Computed values

With PET-OMAD-S (machine-learned potential), we obtain for ordered Na0.5Li0.5C (space group Imm2) (+3% equibiaxial strain in (010)) a mean atomic volume of 15.8 Å3/atom. Calculations on hexagonal ZnTe (space group P63mc) with LDA yield a mean atomic volume of 27.1 Å3/atom. Experimentally, it has a volume of 27.59 Å³/atom (diffraction). Calculations on Pb2HfTiO6 (space group Fm-3m) (-0.75% biaxial strain in the (001) plane) with PBEsol yield a mean atomic volume of 12.8 Å3/atom. With PBEsol, we obtain for InTe (space group Fm-3m) (at 2 GPa) a mean atomic volume of 28.1 Å3/atom. When InTe (Fm-3m) at ambient pressure is measured, the volume is 29.22 Å³/atom (diffraction). With PET-OMAD-S+D3(BJ) (machine-learned potential), we obtain for Ge5SiP6 (space group Cm) (+1.2% uniaxial strain along [100]) a mean atomic volume of 18.5 Å3/atom. With MACE-MPA-0 (machine-learned potential), we obtain for Heusler TiCo2Sn (space group Fm-3m) a mean atomic volume of 13.9 Å3/atom. Measurements on TiCo2Sn (Fm-3m) find a volume of 14.02 Å³/atom (diffraction). With PBE, we obtain for CdZn5O6 (space group P3m1) a mean atomic volume of 13.1 Å3/atom. Calculations on β-Y2Si2O7 (space group C2/m) with MACE-MPA-0 (machine-learned potential) yield a mean atomic volume of 13.5 Å3/atom. Measurements on it find a volume of 12.92 Å³/atom (280 K, diffraction). Calculations on ordered Hf0.5Zr0.5O2 (space group P21/m) with r2SCAN yield a mean atomic volume of 20.9 Å3/atom. With r2SCAN, we obtain for Al2YN3 (space group Immm) a mean atomic volume of 10.6 Å3/atom. Calculations on BaCdBiF (space group P4/nmm) with PET-MAD-S 1.6 (machine-learned potential) yield a mean atomic volume of 27.0 Å3/atom. Calculations on Hf4ZrC5 (space group R-3m) (-2% biaxial strain in the (0001) plane) with PBE yield a mean atomic volume of 12.3 Å3/atom.